When hexagonal rhenium diboride (ReB2) (P6_3/mmc) is calculated with r²SCAN, the crystal density is 12.65 g/cc, the decomposition energy (negative if stable) is 41 meV atom⁻¹, the cohesive energy E_c is 7.06 eV atom⁻¹ and the N(E_F) is 0.26 per eV per atom. In experiments on ReB2 (hexagonal, P63/mmc), the density is 12.68 g/cm³ (theoretical density).
When tetragonal iron dichloride (FeCl2) (I-42d) is calculated with r2SCAN+U+rVV10, the total magnetic moment per atom is 0.00 μB per atom. In the lab, FeCl2 (R-3m) shows a saturation moment per atom of 1.467 μB (single crystal, in a saturating field, 4.2 K, saturation magnetisation above the metamagnetic transition).
When CuFe5N4 (P-4m2) is calculated with r²SCAN, the largest atomic magnetic moment is 3.13 Bohr magnetons, the saturation magnetization is 0.30 T, the spin polarization ratio at the Fermi energy (absolute value) is 6 % and the energy of the lowest non-ferromagnetic order relative to the ferromagnetic state is -143 meV per magnetic atom.
When tetragonal CoFeIr2 (P4mm) is calculated with r²SCAN, the total magnetic moment per atom is 0.00 μB per atom.
When tetragonal MgMn2N2 (P4_2/nmc) is calculated with HSE06, the calculated band gap is 1.78 eV.
We ran r2SCAN+rVV10 on Y2FeS5 (P21/c) and found that its largest atomic magnetic moment is 2.95 Bohr magnetons, its saturation magnetization is 0.00 T and its energy of the lowest non-ferromagnetic order relative to the ferromagnetic state is -321 meV per magnetic atom.
We ran r²SCAN on Ca2TaTe4 (Immm) and found that its formation energy per atom is -1.13 eV atom⁻¹.
When tetragonal FeMn4 (I4/m) is calculated with r²SCAN, the total magnetic moment per atom is 0.00 μB per atom.